Simulation summary

Crystal & Symmetry & System & measured & Method & Result \\
\hline
Ca$_{3}$VO$_{4}$ & P2/c, monoclinic & - & - & r²SCAN & lattice parameter along the a axis 5.685 angstrom; b 6.594 angstrom; cell length c 5.707 angstrom; volumetric mass density 3.873 g/cm^3; mean nearest-neighbor separation 2.272 angstrom; lattice angle β of the conventional cell 109.5 degrees \\
CaCl$_{4}$ & P-1, triclinic & - & - & r²SCAN & lattice parameter along the a axis 5.189 angstrom; b 7.539 angstrom; cell length c 7.692 angstrom; volumetric mass density 2.273 g/cm^3; mean nearest-neighbor separation 2.470 angstrom; mean nearest-neighbor distance d$_{NN}$(Cl) 2.406 angstrom \\
PtCoO$_{2}$ delafossite & - & pressurized to 10 GPa & PtCoO2 (delafossite, R-3m) at ambient pressure: a = 2.82, c = 17.8 Å & r²SCAN & lattice parameter along the a axis 2.784 angstrom; cell length c 17.73 angstrom; volumetric mass density 11.97 g/cm^3; mean nearest-neighbor separation 1.904 angstrom; shortest Co–X distance (X in the first shell) 1.878 angstrom; distance from Co to its farthest first-shell neighbor 1.878 angstrom \\
β-SrBr$_{2}$ & Fm-3m, cubic & - & SrBr2 (tetragonal, P4/n): density 4.216 g/cm³ (298 K) & r²SCAN & lattice parameter along the a axis 7.407 angstrom; volumetric mass density 4.044 g/cm^3; mean nearest-neighbor separation 3.207 angstrom; mean separation ⟨d⟩ between bromine and its 4 closest neighbors 3.207 angstrom \\